Crystal & Symmetry & Functional & Remark & Mean atomic volume [Å3/atom] & lab value \\
\hline
ZnSnPSb & #9 & r2SCAN & - & 26.7 & - \\
intermetallic BaCa$_{6}$ & #148 & PET-MAD-S 1.6 (machine-learned potential) & - & 45.4 & - \\
copper zirconium sulfide (Cu$_{4}$ZrS$_{4}$) & #121 & r2SCAN & - & 18.4 & - \\
scandium indium manganese selenide (ScInMnSe$_{3}$) & #63 & PET-OMat-S (machine-learned potential) & not the ground state & 25.4 & - \\
Zn$_2$PbSrO$_2$S$_2$ & P3m1 & rev-vdW-DF2 & - & 19.4 & - \\
Ga$_{5}$NP$_{3}$As & #160 & r2SCAN+D3(BJ) & - & 18.7 & - \\
yttrium aluminum nitride (Y$_{6}$Al$_{2}$N) & #225 & r2SCAN & - & 24.6 & - \\
Y5Ag & P4/mmm & r2SCAN & - & 30.3 & - \\
Nb2Fe & I4/mcm & MEAM (force field) & - & 15.9 & - \\
Ti2Co3NiGe4 & C222 & HSE06 & - & 13.5 & - \\
AuSn2Bi & R-3m & r2SCAN & - & 26.8 & - \\
yttrium palladium platinum silicide (Y$_{2}$Pd$_{5}$PtSi) & #8 & PET-MAD-S 1.6 (machine-learned potential) & - & 17.6 & - \\
AlS & Fm-3m & PBEsol & - & 16.9 & - \\
Bi$_{2}$OSF$_{2}$ & #26 & PBEsol & - & 17.0 & - \\
Hf3ZrTa2W2Si4 & Pm & MACE-MPA-0 (machine-learned potential) & - & 17.1 & - \\
hafnium titanium germanide (HfTi$_{2}$Ge$_{2}$) & #127 & PBEsol & - & 16.5 & - \\
intermetallic Mn$_{2}$CoNi$_{12}$ & #12 & PBEsol & - & 10.5 & - \\
manganese titanium sulfide (MnTi$_{2}$S$_{4}$) & #12 & PBEsol & - & 15.9 & - \\
intermetallic MgYAu$_{2}$ & #123 & HSE12s & - & 20.7 & - \\
Zr$_{5}$Te$_{3}$S & #8 & PBEsol & - & 23.1 & - \\
YMo4Cu3O12 & Im-3 & MACE-MPA-0 (machine-learned potential) & - & 11.5 & - \\
ordered Zr$_{0.25}$Ti$_{0.75}$O$_{2}$ & #6 & r2SCAN & - & 12.1 & - \\
Ti2CrCo & Fm-3m & r2SCAN & doubtful & 14.0 & - \\
Te & Pm-3m & r2SCAN & - & 32.4 & Te (P3121): volume 34.00 Å³/atom (diffraction) \\
intermetallic Mg$_{3}$Y$_{3}$Pt$_{2}$Al & #189 & r2SCAN+SOC & - & 21.9 & - \\
BeZn4Te5 & Cm & PET-OMAD-S (machine-learned potential) & - & 26.8 & - \\
intermetallic La$_{4}$Ni$_{3}$PdZn$_{2}$ & #8 & PBEsol & - & 20.2 & - \\
intermetallic Sc$_{10}$FeRu & #2 & PET-OMat-S (machine-learned potential) & - & 21.9 & - \\
intermetallic Ti$_{3}$Co$_{2}$Ru$_{2}$Al & #12 & PET-OMat-S (machine-learned potential) & - & 13.6 & - \\
ordered MgSe$_{0.2}$S$_{0.6}$Te$_{0.2}$ & #8 & PBEsol & - & 19.6 & - \\
Pd$_{3}$Au$_{3}$Ag$_{3}$InSn$_{5}$ & #146 & PBEsol & - & 20.0 & - \\
silver tin selenide (Ag$_{4}$Sn$_{2}$Se$_{5}$) & #166 & PBEsol & - & 24.3 & - \\